Calculated properties

- Li2CuO2 (Immm), (010) surface, 3.7 Å film: r²SCAN largest on-site spin moment 0.608 μ_B
- KMgNiO6I (11-20) (P312), 5.2 Å thick film: r²SCAN largest on-site spin moment 1.041 μ_B
- molysite (ferric chloride), nanosheet, 3-layer slab: HSE06 (remark: not the ground state) largest on-site spin moment 4.122 μ_B
- MgZn4SSe4 (Cm), substitutional arsenic on the selenium site (site 3 of 4), 1/12 substitution: GGA-PBE largest on-site spin moment 0.262 μ_B
- MgFeF4 (Cmmm): GGA-PBEsol largest on-site spin moment 3.668 μ_B
- CrN (chromium nitride) (I4/mmm): vdW-DF largest on-site spin moment 2.172 μ_B; vs expt.: CrN (orthorhombic antiferromagnetic, Pnma): ordered moment = 2.36 μB (for Cr, neutron diffraction)
- Li6MnCl8 (Fm-3m): LDA largest on-site spin moment 4.503 μ_B
- KCrAs2S7 (C2): GGA-PBE largest on-site spin moment 2.544 μ_B
- MnPBr (100) (Pca21), 8.8 Å thick film: LDA (remark: not the ground state) largest on-site spin moment 3.985 μ_B
- GeSi3 (R3m), neutral silicon-site vacancy (next to 3 Ge and 1 Si), +1% equibiaxial strain in (0001) ∥ cubic {111}, supercell size: 52 atoms: HSE03 largest on-site spin moment 0.176 μ_B
- Mo4GaS8 (F-43m): LDA largest on-site spin moment 0.019 μ_B
- Ba2CoMnO5 (P4/mmm): WC largest on-site spin moment 3.152 μ_B
- CrSBr (chromium sulfide bromide) (Pmmn): LDA largest on-site spin moment 3.138 μ_B; vs expt.: ordered moment = 3.09 μB (orthorhombic FeOCl-type, for Cr, 1.8 K, neutron powder diffraction)
- FeGaF5 (C2/m): LDA largest on-site spin moment 3.606 μ_B
- CdNiO2 (R-3m): LDA largest on-site spin moment 1.421 μ_B
- La3FeO6 (R3): PBE+U largest on-site spin moment 4.168 μ_B
- HfTiNbVO8 (Cm): r²SCAN largest on-site spin moment 1.514 μ_B, ΔH_mix relative to HfTiV2O8 (Cm) and HfTiNb2O8 (Cm) -57.90 meV per atom
- Li2MnF6 (P42/mnm): GGA-PBEsol largest on-site spin moment 2.700 μ_B
- CuSO4 (copper sulfate) (Cmcm): GGA-PBE largest on-site spin moment 0.803 μ_B; vs expt.: CuSO4 (CuSO4 type, Pnma): ordered moment = 0.8 μB (for Cu, neutron diffraction)
- rocksalt nickel oxide, substitutional lithium on the nickel site, 12.5% Li doping: r²SCAN (remark: not the ground state; doubtful) largest on-site spin moment 1.592 μ_B
- CdFe2Sb2P6O24 (R-3): GGA-PBE largest on-site spin moment 4.070 μ_B
- pyrochlore Y2Mn2O7: vdW-DF-cx largest on-site spin moment 2.700 μ_B
- rutile manganese(II) fluoride (P42/mnm), substitutional bismuth on the manganese site, 1/8 substitution: r²SCAN+rVV10 largest on-site spin moment 4.248 μ_B
- half-Heusler DyNiSb: GGA-PBEsol largest on-site spin moment 4.800 μ_B
- NiGa2S4 (nickel gallium sulfide) (P-3m1), nanosheet, 2-layer slab: LDA (VWN)+U (remark: not the ground state) largest on-site spin moment 1.480 μ_B
- MnCr2O4 (I41md): r²SCAN+rVV10 largest on-site spin moment 4.366 μ_B
- marcasite iron ditelluride, neutral iron-site vacancy, 24 atoms/cell: HSE03 largest on-site spin moment 1.764 μ_B
- CeCu2Ge2 (I4/mmm): GGA-PBEsol largest on-site spin moment 0.393 μ_B; vs expt.: ordered moment = 0.74 μB (for Ce, incommensurate magnetic structure, neutron diffraction)
- Al2B3N5 (R3m), neutral boron-site vacancy (site 3 of 3), 40 atoms/cell: LDA largest on-site spin moment 0.201 μ_B
- NiPSe2S, nanosheet: optB86b-vdW (remark: not the ground state) largest on-site spin moment 1.023 μ_B
- VCrBr6, sheet: HSE06 largest on-site spin moment 3.139 μ_B
- EuCo2As2 (I4/mmm): GGA-PBEsol largest on-site spin moment 6.471 μ_B